Within PBEsol, Mg3Sc2Co2 [C2/m] (-2.4% uniaxial strain along [001], other dimensions held) is found to have an electronic density of states near the Fermi level (within about 0.2 eV) of 0.698 states/eV per atom, an elastic strain energy of 3.134 meV atom⁻¹ and a uniaxial stress (+ tensile, − compressive) of -2.308 GPa.

Within rev-vdW-DF2, P2Se5 [C2/m] is found to have a lowest zone-center optical phonon frequency (negative if imaginary) of 47.31 cm^-1.

Ca3YNP2 [Immm] was studied in AM05, where its atomic volume equals 21.8 Å3/atom.

elpasolite Cs2KCrF6 was studied in HSE06, where its theoretical electronic band gap equals 5.93 eV.

Within HSE06, Ir3Si4 [R-3m] is found to have an electronic density of states near the Fermi level (within about 0.2 eV) of 0.206 states/eV per atom.

Within SevenNet-0+D3(BJ) (machine-learned potential), Sr3VN3 [Cmcm] is found to have an atomic volume of 18.3 Å3/atom.

Within r²SCAN, MgIn2GeN4 [I-42m] is found to have an elastic Debye temperature θD of 482.1 K.

Y8Te3 [C2/m] (biaxial ε∥ = +1%, (100) plane) was studied in r²SCAN, where its atomic volume equals 30.5 Å3/atom.

Within PBEsol, K2PdHg2Cl8 [C2/m] is found to have a mean high-frequency relative permittivity of 3.614 and a long-wavelength index of refraction (isotropic average) of 1.901.

InPO4 [P6_222] was studied in LAK, where its theoretical direct gap Eg,dir equals 3.804 eV.

C18H10Cl2O2S2 [P-1] (1 GPa) was studied in HSE06+D3, where its atomic volume equals 10.7 Å3/atom. Experimentally, C18H10Cl2O2S2 (P-1) at ambient pressure has a volume of 11.20 Å³/atom (130 K, diffraction).

Within r²SCAN, BaSrZr2O6 [Imm2] is found to have a cell length a of 5.893 Å, a b-axis lattice constant of 8.291 Å, a unit cell dimension c of 5.906 Å, a density of 5.794 g/cm³ and a mean NN distance of 2.205 Å.

Within PBEsol, Y2Ge2O7 [C2/c] is found to have an atomic volume of 13.9 Å3/atom. As measured, Y2Ge2O7 (P41212) has a volume of 13.02 Å³/atom (diffraction).

Within PBEsol, Hg2GeSe4 [I-42m] is found to have an electron effective mass of 0.08 m0.

TiN [P-6m2] (cell parameters taken from MoN) was studied in SevenNet-l3i5 (machine-learned potential), where its c44 equals 67.31 GPa, its Hill-averaged Poisson ratio equals 0.245, its aggregate compressional wave velocity VP equals 9.031 km s⁻¹, its polycrystalline transverse sound velocity equals 5.251 km s⁻¹ and its elastic Debye temperature θD equals 797.5 K. Measurements on unstrained TiN (Fm-3m) find a Poisson's ratio of 0.25, a longitudinal speed of sound of 9.4 km/s (Brillouin scattering) and a transverse speed of sound of 5.72 km/s (Brillouin scattering). Measurements on unstrained TiN (rock-salt (B1), Fm-3m) find a Debye temperature of 636 K.

BaPb2Sc4O9 [R-3m] was studied in WC (remark: doubtful: it includes the strain energy of another functional's geometry), where its formation enthalpy equals -3.06 eV per atom.

ordered Ta0.25Nb0.75P [P2_1/m] (3 GPa) was studied in r²SCAN, where its atomic volume equals 16.2 Å3/atom.

Ru3Rh4Co [Amm2] was studied in SevenNet-l3i5 (machine-learned potential), where its bulk modulus K equals 258 GPa.

Within PET-MAD-S 1.6 (machine-learned potential), Sc3In2N5 [Immm] (+1.5% biaxial strain in the (100) plane) is found to have an elastic strain energy of 7.024 meV atom⁻¹ and a half-trace of the in-plane stress tensor (compression negative) of 6.168 GPa.

Fe3C2 [Cmcm] was studied in SevenNet-0 (machine-learned potential), where its formation enthalpy equals 0.06 eV per atom.

Within BLYP, Pd5Cu [P-6m2] is found to have an electronic density of states near the Fermi level (within about 0.2 eV) of 1.673 states/eV per atom.

Within PBEsol, Sc4SeTe2 [R-3m] (biaxial ε∥ = +0.5%, (11-20) plane) is found to have an out-of-plane strain normal to (11-20) of -0.377 %.

Within PBEsol, Zr2Ti2Hg [Cmmm] is found to have an electronic density of states near the Fermi level (within about 0.2 eV) of 1.138 states/eV per atom, a shear modulus (VRH average) of 35.56 GPa, a polycrystalline Young's modulus (Hill) of 96.09 GPa, a Hill-averaged Poisson ratio of 0.351, an aggregate compressional wave velocity VP of 4.353 km s⁻¹ and a polycrystalline transverse sound velocity of 2.085 km s⁻¹.

Within vdW-DF-C09, ordered Mo0.5W0.5B2 [R-3m] (ordered, space group R-3m, 0% unlike pairs) is found to have an electronic density of states near the Fermi level (within about 0.4 eV) of 0.287 states/eV per atom.